First-principles data

## monoclinic Sn5SSe4 (space group C2/m), external pressure of 3 GPa
TASK results
calculated band gap: 0.00 eV

## tetragonal MnCo3Pt2Ni2 (space group P-4m2), external pressure of 12 GPa
HSE06 hybrid DFT results
calculated band gap: 0.00 eV

## cubic Rh (space group Fm-3m)
DFT (PBEsol) results
calculated band gap: 0.00 eV
experiment: band gap 0 eV (a metal, no gap)

## TiPt2S2Se4 (space group P3m1)
MS-PBEl results
calculated band gap: 0.00 eV

## tetragonal TiNi6Ga (space group P4/mmm), in the unit cell of CoNi6Ga
HSE06 hybrid DFT results
calculated band gap: 0.00 eV

## monoclinic Ca2La2Pd2CuAg (space group Cm)
MS-B86bl results
calculated band gap: 0.00 eV

## trigonal C6H10O3 (space group P3_2), external pressure of 6 GPa
GW (G0W0 from HSE06) results
calculated band gap: 8.19 eV

## C6F4Cl2 (space group P21/c)
HSE06+D3(BJ) results
calculated band gap: 4.87 eV

## orthorhombic Hg2SnSiP4 (space group Aem2)
GW (G0W0 from HSE06) results
calculated band gap: 0.62 eV

## trigonal Ba6NiAu (space group P-31c), sheared by +1.5% between the [1-100] and [0001] axes
HISS results
calculated band gap: 0.00 eV

## Ti2AsPSe8 (space group C2/m), -2.4% biaxial strain in the (001) plane
HSE06+D3(BJ) results
calculated band gap: 0.00 eV

## TiCrIrZn (space group F-43m), -1% uniaxial strain along [001]
DFT (PBEsol) results
calculated band gap: 0.00 eV

## tetragonal In4AgAl3 (space group P4/mmm)
r2SCAN+SOC results
calculated band gap: 0.00 eV

## trigonal Ge2Cd2SeTe3 (space group P3m1)
HSE12s results
calculated band gap: 0.00 eV

## monoclinic BaHfSb2O8 (space group C2/m), biaxially strained by +0.75% in the (001) plane
r2SCAN meta-GGA results
calculated band gap: 3.07 eV

## monoclinic C2H6Zn (space group P2_1/c)
DD-RSH-CAM results
calculated band gap: 7.24 eV